First-principles data

At the DFT-r2SCAN level, CaCsP (space group P4/nmm) shows a static k value of 11.5. According to DFT-r2SCAN, Cd2MgTe5Zn2 (space group Imm2) has a mean atomic volume of 32.2 A^3/atom. At the DFT-PBEsol level, Li6S2Se (space group I4/mmm) shows a long-wavelength refractive index n∞ averaged over polarisation directions of 2.033 and a Δn (ne − no) of 0.000. According to r²SCAN+D3(BJ), HfPtS6Zr (space group P3m1) has a calculated band-gap energy of 0.86 eV. According to DFT-PBEsol, ordered In0.5Al0.5P (space group I-42d) has a mean atomic volume of 22.7 A^3/atom. At the DFT-PBEsol level, PtAg3 (space group P63/mmc) shows a DOS within ~0.2 eV of EF of 0.291 states/eV per atom, a shear modulus (VRH average) of 45.46 GPa, an aggregate Young's modulus Y (VRH) of 124.1 GPa, a second-order elastic constant C11 of 222.2 GPa, a second-order elastic constant C12 of 134.3 GPa and a second-order elastic constant C13 of 103.1 GPa. At the rVV10 level, As3PS6 (space group P21) (remark: doubtful) shows a directionally averaged hole effective mass (harmonic mean) of 1.031 m₀. At the r²SCAN+D4 level, delafossite AgAlO2 (space group R-3m) ((10-10) in-plane biaxial strain of +2.4%, no out-of-plane cell relaxation) (remark: without LO-TO splitting) shows a highest optical phonon frequency at Γ of 668 cm^-1. Measurements on unstrained AgAlO2 (3-layer polytype, R-3m) find a highest zone-centre phonon of 711 cm⁻¹ (powder, Raman). According to DFT-PBEsol, Al2SSeTe (space group Cc) has a calculated band-gap energy of 2.26 eV. At the DFT-PBEsol level, ordered Sn0.5Ge0.5 (space group P63mc) (uniaxial strain ε = +1% along [0001]) shows a mean atomic volume of 28.8 A^3/atom. At the DFT-PBEsol level, AlAsB2P2 (space group I-4m2) (+1.5% equibiaxial strain in (100)) shows a min. optical phonon freq. at Γ (imag. as negative) of 146.0 cm^-1, a Tr(κL)/3 at room temperature of 103.3 W m-1 K-1, a κL perpendicular to c at room temperature of 122.7 W m-1 K-1 and an isotopically pure lattice thermal conductivity κ_pure at room temperature, averaged over x, y and z of 105.4 W m-1 K-1. At the MACE-MPA-0 (machine-learned potential) level, K2N4TiW (space group I-4) shows a second-order elastic constant C44 of 18.40 GPa, a Poisson's ratio (Voigt–Reuss–Hill average) of 0.318, an aggregate compressional wave velocity VP of 4.118 km/s, a transverse sound velocity vt of the polycrystalline aggregate of 2.129 km/s and a Debye characteristic temperature from elastic data of 270.8 K. At the LDA+SOC level, CuPd2V (space group P4/mmm) shows a calculated band-gap energy of 0.00 eV. According to DFT-PBEsol, ordered Hf0.5Zr0.5Zn (space group P4/mmm) has a mean atomic volume of 17.6 A^3/atom. According to HSEsol+SOC, CuInSb (space group P3m1) (with the lattice vectors of AuInSb) has a calculated band-gap energy of 0.00 eV. According to DFT-HSE06, HfIrNiPt (space group Pmmm) (remark: doubtful: the cells may be in different spin or electronic states, so their differences needn't come from the stated change) has a DOS within ~0.2 eV of EF of 0.188 states/eV per atom, a shear modulus (VRH average) of 115.6 GPa and an aggregate Young's modulus Y (VRH) of 295.4 GPa. At the DFT-PBEsol level, BaPbTe2 (space group R3m) shows a calculated band-gap energy of 1.28 eV. According to DFT-r2SCAN, C15 Co2Ti (space group Fd-3m) (+2% equibiaxial strain in (110)) has a min. optical phonon freq. at Γ (imag. as negative) of -48.60 cm^-1. According to revM11, Ba4SeTe3 (space group Cmmm) has a calculated band-gap energy of 6.71 eV. At the DFT (LDA) level, rock-salt TiC (space group Fm-3m) (+1% uniaxial strain along [111]) shows a min. optical phonon freq. at Γ (imag. as negative) of 544.4 cm^-1. According to CHGNet 0.3.0+D3(BJ) (machine-learned potential), cubic CaO3Si perovskite (space group Pm-3m) (+3% equibiaxial strain in (110)) has a min. optical phonon freq. at Γ (imag. as negative) of 133.9 cm^-1. At the PET-MAD-S 1.6 (machine-learned potential) level, stannite-type CdCu2SnTe4 (+2.25% strain along [100], no Poisson relaxation) shows a min. optical phonon freq. at Γ (imag. as negative) of 46.49 cm^-1. According to DFT-r2SCAN, BaBiHgRb (space group F-43m) has a formation enthalpy of -0.73 eV atom⁻¹. According to BLYP, argyrodite ClLi6O5P has a mean clamped-ion dielectric constant of 2.633, a long-wavelength refractive index n∞ averaged over polarisation directions of 1.623 and a Δn (ne − no) of 0.000. According to PBEsol+U, AlTaO4 (space group F-43m) (remark: without LO-TO splitting) has a highest optical phonon frequency at Γ of 1048 cm^-1. At the DFT (LDA) level, Mg2S4TeZn3 (space group R3m) shows a mean atomic volume of 21.8 A^3/atom. According to CHGNet 0.3.0 (machine-learned potential), Ru2Si (space group Fm-3m) (at 12 gigapascals) has a mean atomic volume of 14.5 A^3/atom. According to optB88-vdW, AgAuSb (space group P4/nmm) has a DOS within ~0.4 eV of EF of 0.327 states/eV per atom. According to DFT-r2SCAN, AsBa2PZr2 (space group Imma) has a DOS within ~0.4 eV of EF of 0.750 states/eV per atom. According to TM, Br2Cl2GeNa2 (space group Cmmm) has a mean atomic volume of 25.8 A^3/atom. At the DFT-PBEsol level, As2Co4GeSiY2 (space group Amm2) shows a mean atomic volume of 15.0 A^3/atom. At the DFT-r2SCAN level, Ag2Ca3Ga (space group P4/mmm) shows a formation enthalpy of -0.35 eV atom⁻¹.